First-principles data

When HInO2 (Pmn2_1) is calculated with hybrid DFT (HSE06), the theoretical direct band gap is 3.53 eV. As measured, it has an optical gap of 3.7 eV (at an unstated temperature, by diffuse reflectance, on a powder). When β-F2Sn (P2_12_12_1) is calculated with optB86b-vdW, the enthalpy of formation is -2.37 eV/atom. When F2Sn (monoclinic, C2/c) is measured, the formation enthalpy is -649 kJ/mol, or -2.24 eV/atom. We ran r²SCAN, static, by perturbation theory on Bi2O6W (Aea2) and found that its static powder SHG coefficient is 7.25 pm/V and its zero-frequency NLO coefficient d for co-polarized fields, maximized over direction is 9.90 pm/V. We ran DFT (r2SCAN) on Re3B (C2/m) and found that its enthalpy of formation is -0.23 eV/atom. When Al2LiNaTe4 (I-4) (carriers: holes) is calculated with PBEsol, with HSE06's band energies, the full-matrix-element hole mobility along the axis where it is largest is 94 cm2/V·s, the μh ⊥ c (tetragonal, trigonal or hexagonal) is 57 cm2/V·s, the c-axis hole mobility (tetragonal, trigonal or hexagonal crystal) is 94 cm2/V·s, the p-type weighted mobility μp(md*/m0)^(3/2) is 36 cm2/V·s, the τm (holes) is 27 fs and the absolute value of the Seebeck coefficient S at p = 10¹⁸ cm⁻³ (p-type, same model) is 390 uV/K. We ran r²SCAN+D4 on Sc3AsO6 (I213) and found that its frequency of the lowest Γ-point optical mode is 147 1/cm, its frequency of the highest optical mode at the Γ point (LO–TO splitting included) is 721 1/cm and its lowest principal static relative permittivity is 18.25. When Na4Te20Tl15 (I4) is calculated with r²SCAN+rVV10, the mass density is 7.45 g/cm³, the signed distance to the hull of all other phases (positive above) is 66 meV atom⁻¹, the atomization energy per atom is 2.64 eV/atom and the total density of states (TDOS) at EF is 0.25 per eV per atom. When NaY3Bi2Te2 (R-3m) is calculated with DFT (PBEsol), the theoretical Eg is 0.00 eV. We ran DFT (r2SCAN) on B4CeFe (Cmmm) and found that its magnetic moment is 0.00 μB/atom. We ran hybrid DFT (HSE06) on F2O3ScTa (Pba2) and found that its theoretical direct band gap is 5.02 eV and its theoretical band gap with SOC is 4.24 eV. We ran scattering in proportion to the density of states in r²SCAN with spin-orbit coupling on ScSeCl (Pmmn) (temperature: 600, doping: 21) and found that its Seebeck coefficient at 600 K and an electron concentration of 10²¹ cm⁻³ with a scattering rate proportional to the density of states is -110 uV/K and its thermoelectric power for 10²¹ holes/cm³ at 600 K assuming a relaxation time inversely proportional to the density of states is 4 uV/K. We ran RPBE on Ba2Mg17 (R-3m) (compare: elements) and found that its RPBE equilibrium volume is 27.73 Å3/atom and its E_form (GGA-RPBE) is -0.063 eV/atom. When H4TaV (P4/mmm) is calculated with DFT (r2SCAN), the magnetic moment is 0.19 μB/atom. When CRe3U (Pm-3m) is calculated with DFT (r2SCAN), the magnetic moment is 0.00 μB/atom. We ran r²SCAN, static, by perturbation theory on MgZnTe2 (P-4m2) and found that its static powder d_eff is 20.96 pm/V and its maximum co-polarised NLO coefficient d in the static limit is 28.63 pm/V. We ran DFT (r2SCAN) on NaY(CO3)2 (Pmc21) and found that its magnetic moment is 0.00 μB/atom.